Computed values

Formula & Symmetry & Case & Functional & Remark & Result & expt. \\
\hline
dhcp K(10$\bar{1}$0) surface & - & 12.2 Å thick layer & r2SCAN meta-GGA & - & DOS within ~0.2 eV of E$_{F}$ 0.751 states/eV per atom & - \\
NbTiGe$_{4}$(110) surface & F222 & 4.3 Å thick layer & MACE-MPA-0 (machine-learned potential) & - & specific surface energy 1.4 J/m² & - \\
In3GaTe2Se2 & P3m1 & Ge substituting for In (next to 1 In and 3 Te), 1 in 12 & DFT-LDA & doubtful: it includes the strain energy of another functional's geometry & substitution energy E$_{sub}$ 1.1 eV & - \\
SnMgN$_{2}$(11$\bar{2}$0) surface & P3m1 & 8.6 Å thick layer & DFT (PBEsol) & - & theoretical energy band gap 0.2 eV & bulk SnMgN2 (alloy, Fm-3m): band gap 2.3 eV \\
WNb(010) surface & Cmmm & 11.3 Å thick layer & DFT (PBE) & - & DOS within ~0.2 eV of E$_{F}$ 0.785 states/eV per atom & - \\
B$_{3}$SbAs$_{2}$(010) surface & Imm2 & 15.7 Å thick layer & SCAN & - & ionization potential 4.9 eV & - \\
SnHfO$_{4}$(001) surface & P2$_{1}$/c & 5.4 Å thick layer & DFT (PBE) & - & EA 4.5 eV & - \\
MgSiN$_{2}$ & R$\bar{3}$m & - & DFT (PBEsol) & - & ΔH$_{f}$ -1.1 eV atom⁻¹ & - \\
GeSiC(11$\bar{2}$0) surface & P3m1 & 8.2 Å thick layer & PET-OMat-S (machine-learned potential) & - & specific surface energy 0.9 J/m² & - \\
W$_{3}$NbSe$_{2}$S$_{2}$Te$_{4}$ & Pm & - & PBE+D3(BJ) & - & ΔH$_{f}$ -0.4 eV atom⁻¹ & - \\
HfSSe & P21/m & sheet, 3 layers & PBE+D3(BJ) & - & cleavage energy E$_{cl}$ 0.4 J/m² & - \\
Pt3Ag2 & C2/m & (001) surface, 9.0 Å film & DFT (PBEsol) & - & specific surface energy 1.5 J/m² & - \\
TiZrBa$_{2}$O$_{6}$ & Fm$\bar{3}$m & neutral zirconium interstitial (Zr$_{\mathrm{i}}$), 30 atoms per supercell & LDA+U & doubtful & total spin moment per cell 0.006 μ_B & - \\
Al$_{6}$ThLu & P$\bar{6}$m2 & neutral aluminum-site vacancy (V$_{\mathrm{Al}}$) (12-fold site), 24-atom cell, chemical potentials of the pure elements & DFT-LDA & doubtful: it includes the strain energy of another functional's geometry & formation energy E$_{f}$ 1.8 eV & - \\
wurtzite ZnO & P63mc & (10-10) surface, 11.4 Å film & GLLB-SC & - & theoretical energy band gap 2.4 eV & bulk ZnO (P63mc): band gap 3.2 eV (300 K) \\
GaInO$_{3}$ & Cm & nitrogen dopant on an oxygen site (N$_{\mathrm{O}}$) (next to 1 Ga and 3 In), doped with 8.33% nitrogen & DFT (PBE) & - & total spin moment per cell 1 μ_B; highest spin moment of any atom 0.331 μ_B & - \\
GaAlN2 & P3m1 & (11-20) surface, 9.4 Å film & DFT-LDA & - & EA 3.8 eV & - \\
NbVO$_{4}$(100) surface & I$\bar{4}$m2 & 5.8 Å thick layer & MACE-MPA-0 (machine-learned potential) & - & specific surface energy 0.8 J/m² & - \\
BiSb(11$\bar{2}$0) surface & R3m & 11.0 Å thick layer & HSE06 hybrid DFT & doubtful: the step to a band edge, which was taken from another method's bands, may not hold here & theoretical direct band gap 0.356 eV & - \\
MoTa$_{2}$CN$_{2}$(010) surface & Amm2 & 4.5 Å thick layer & r2SCAN meta-GGA & - & average nearest-neighbor distance ⟨d$_{NN}$⟩ 1.977 Å; slab thickness between the outermost nuclei 3.552 Å; separation of the closest pair of atoms 1.973 Å & - \\
wurtzite CdS(10$\bar{1}$0) surface & - & 3.6 Å thick layer & PBE+D3(BJ) & - & theoretical energy band gap 2.2 eV & bulk CdS (hexagonal, P63mc): band gap 2.53 eV \\
ZnGeN$_{2}$ & R$\bar{3}$m & neutral zinc-site vacancy (V$_{\mathrm{Zn}}$), 28 atoms per supercell & r2SCAN meta-GGA & - & mean radial shift ⟨Δr⟩ of the defect's first neighbours (negative if inward) 0.084 Å; greatest distance moved by any host atom 0.089 Å & - \\
Al$_{3}$GaInAs$_{5}$(11$\bar{2}$0) surface & R3m & 4.1 Å thick layer & HSE06 hybrid DFT & - & theoretical energy band gap 2.5 eV & - \\
Ge$_{5}$Si$_{3}$ & P3m1 & - & rev-vdW-DF2 & - & volume per atom 23 Å³ per atom & - \\